Calculated properties

Within DFT (PBE), the (100) Na$_{2}$HgO$_{2}$ surface in No. 139 (3.5 Å slab) is found to have a calculated bandgap of 1.65 eV.

The (110) surface of RhNiAl2 in P4/mmm (6.3 Å film) was studied in revPBE, where its calculated bandgap equals 0.00 eV.

the (001) Ni$_{3}$Al$_{4}$ surface in No. 12 (13.6 Å slab) was studied in DFT (PBE), where its calculated bandgap equals 0.00 eV.

ordered W$_{0.5}$Mo$_{0.5}$O$_{3}$ in No. 6 was studied in HSE06 hybrid DFT, where its calculated bandgap equals 2.61 eV.

ordered LaAl$_{0.5}$Ga$_{0.5}$Se$_{3}$ in No. 146 was studied in DFT (PBE), where its calculated bandgap equals 1.95 eV.

the (100) Na$_{2}$CdSnTe$_{4}$ surface in No. 121 (4.1 Å slab) was studied in DFT-LDA, where its calculated bandgap equals 1.22 eV.

The (010) surface of Na2MnCl4 in Pbam (17.6 Å film) was studied in DFT (PBEsol), where its calculated bandgap equals 1.86 eV.

Within PBE+D3(BJ), a sheet of ordered W$_{0.5}$Mo$_{0.5}$STe in No. 6 (1 monolayer) is found to have a calculated bandgap of 0.00 eV.

ScCuSi in No. 189 was studied in DFT (PBEsol), where its calculated bandgap equals 0.00 eV.

Within HSE06 hybrid DFT, a sheet of BiSbSeTe$_{2}$ in No. 160 (1 monolayer) is found to have a calculated bandgap of 1.14 eV.

Measurements on AgGaSeS (alloy, I-42d) find a band gap of 2.33 eV (nanostructure, UV-vis absorption edge extrapolation). Within DFT (PBEsol), AgGaSeS in No. 24 is found to have a calculated bandgap of 0.64 eV.

Within GLLB-SC, the (11-20) surface of CaCdF4 in R-3m (5.7 Å film) is found to have a calculated bandgap of 7.67 eV.

Within HSE06@PBE, a sheet of ordered BiBr$_{0.5}$ICl$_{1.5}$ is found to have a calculated bandgap of 3.66 eV.

In experiments on bulk Fe (Im-3m), the band gap is 0 eV (a metal, no gap). The (110) surface of Fe in Fm-3m (7.2 Å film) was studied in DFT (PBE) (remark: doubtful), where its calculated bandgap equals 0.00 eV.

Within r2SCAN+rVV10, Mg3TeO6 in R-3 is found to have a calculated bandgap of 4.00 eV.

Measurements on ZnS0.4Se0.6 (alloy, F-43m) find a band gap of 2.83 eV (film, optical transmittance). Within PBE+D3(BJ), the (100) surface of Zn5S2Se3 in I-4m2 (8.0 Å film) is found to have a calculated bandgap of 1.97 eV.

As measured, Mg0.5Zn0.5O (alloy) has a band gap of 4.5 eV (film). MgZnO2 in Cm was studied in DFT-LDA, where its calculated bandgap equals 2.07 eV.

the (11-20) ordered Si$_{0.25}$Ge$_{0.75}$ surface in No. 160 (H-terminated 8.0 Å slab) was studied in HSE06@PBE, where its calculated bandgap equals 1.71 eV.

Within DFT (PBEsol), Zn$_{3}$InAl$_{6}$ in No. 1 is found to have a calculated bandgap of 0.00 eV.

Experiment gives bulk GeO2 (hexagonal, quartz type, P3121) a band gap of 6.6 eV. the (0001) alpha-quartz GeO$_{2}$ surface (7.6 Å slab) was studied in DFT (PBEsol), where its calculated bandgap equals 2.80 eV.

In the lab, MgTiO3 (R-3) shows a band gap of 3.7 eV (298 K). Within rev-vdW-DF2, ilmenite MgTiO$_{3}$ is found to have a calculated bandgap of 3.53 eV.

As measured, bulk Al2O3 (θ, C2/m) has a band gap of 7.4 eV. Within DFT (PBEsol), the (001) θ-Al$_{2}$O$_{3}$ surface (21.9 Å slab) is found to have a calculated bandgap of 2.88 eV.

Sn$_{2}$PtSSe$_{5}$ in No. 8 was studied in r2SCAN meta-GGA, where its calculated bandgap equals 0.74 eV.

As measured, bulk Si3N4 (Fd-3m) has a band gap of 4.85 eV (powder, soft X-ray emission and absorption). the (0001) β-Si$_{3}$N$_{4}$ surface in No. 176 (5.8 Å slab) was studied in DFT-LDA, where its calculated bandgap equals 2.33 eV.

the (110) MoCrB$_{2}$ surface in No. 109 (5.4 Å slab) was studied in DFT (PBE) (remark: doubtful), where its calculated bandgap equals 0.00 eV.

A (001) film of Ni2Cu3 (about 12 Å thick ({110} on the underlying cubic axes)) was studied in DFT (PBE), where its calculated bandgap equals 0.00 eV.

Experimentally, MoSe2 (monolayer, P63/mmc) has an optical gap of 1.55 eV (monolayer, 300 K, photoluminescence). Within PBE+D3(BJ), a sheet of MoSe$_{2}$ in No. 11 (1 monolayer) is found to have a calculated bandgap of 0.00 eV.

the (010) Na$_{2}$CoGaO$_{4}$ surface in No. 12 (5.9 Å slab) was studied in vdW-DF-cx (remark: doubtful: the gap is so narrow that the bands may be crossed or inverted), where its calculated bandgap equals 0.07 eV.

When W0.5Mo0.5Se2 (monolayer, P63/mmc) is measured, the optical gap is 1.57 eV (monolayer, 300 K, photoluminescence). A sheet of ordered W$_{0.5}$Mo$_{0.5}$Se$_{2}$ in No. 9 (1 monolayer) was studied in DFT-LDA, where its calculated bandgap equals 1.58 eV.

A sheet of PbHgSe2 in R3m (2 layers) was studied in r2SCAN+D3(BJ) (remark: doubtful), where its calculated bandgap equals 0.34 eV.

When bulk ZrO2 (tetragonal, P42/nmc) is measured, the band gap is 5.78 eV (direct). Within DFT (PBEsol), the (100) tetragonal ZrO$_{2}$ surface (5.4 Å slab) is found to have a calculated bandgap of 2.67 eV.

Within DFT (PBE), the (11-20) ordered Cd$_{0.5}$Hg$_{0.5}$Te surface in No. 156 (9.2 Å slab) is found to have a calculated bandgap of 1.27 eV.